Computed values

When HfO2 (phase not stated) is measured, the band gap is 5.6 eV. Within PBE+SOC, HfO2 [P42/nmc] is found to have a theoretical E$_{gap}$ of 4.68 eV.

Within MACE-MPA-0 (machine-learned potential), Y$_3$LaO$_6$ [#8] (under uniaxial strain of +0.8% in the [001] direction) is found to have a volume of 14.6 Å³ per atom.

half-Heusler yttrium platinum antimonide (under biaxial strain of -2% in the (001) plane) was studied in PET-OMat-S (machine-learned potential) (remark: without LO-TO splitting), where its top zone-centre optical mode equals 188 cm-1.

Measurements on PtS2 (P-3m1) find a volume of 18.26 Å³/atom (diffraction). Within GFN1-xTB (tight binding), platinum disulfide [#164] is found to have a volume of 16.1 Å³ per atom.

As measured, CsAlSiO4 (ABW framework type zeolite, orthorhombic, Pna21) has a bulk modulus of 42 GPa (298 K, third-order Birch-Murnaghan fit, synchrotron powder X-ray diffraction). Within SevenNet-l3i5 (machine-learned potential), CsAlSiO4 [P1] is found to have a bulk modulus K of 48 GPa.

Within PBE, ordered Sn$_{1.5}$Ge$_{0.5}$C [#156] is found to have a volume of 20.8 Å³ per atom.

Within PBEsol, IrRu$_6$ [#164] (P = 1.5 GPa) is found to have a DOS within ~0.4 eV of E$_F$ of 0.816 states/eV per atom.

Within MACE-MPA-0 (machine-learned potential), Al$_3$PAs$_2$ [#156] is found to have an E$_f$ of -0.52 eV atom⁻¹.

Mg2SnGeO6 [R3] was studied in PBE0@PBE, where its theoretical E$_{gap}$ equals 4.71 eV.

CoCu [R-3m] was studied in PBEsol, where its volume equals 10.9 Å³ per atom.

Within PBEsol, Pd$_6$PtFe [#123] (in the unit cell of FePtNi$_6$) is found to have an average nearest-neighbor distance of 2.472 Å and an average nearest-neighbor distance at the 12-coordinate Pd site of 2.507 Å.

Within PBE, Al$_3$Ga$_2$BN$_6$ [#156] (in the unit cell of In$_2$Al$_3$BN$_6$) is found to have an average nearest-neighbor distance of 1.900 Å and an average nearest-neighbor distance at the 4-coordinate Ga site of 2.013 Å.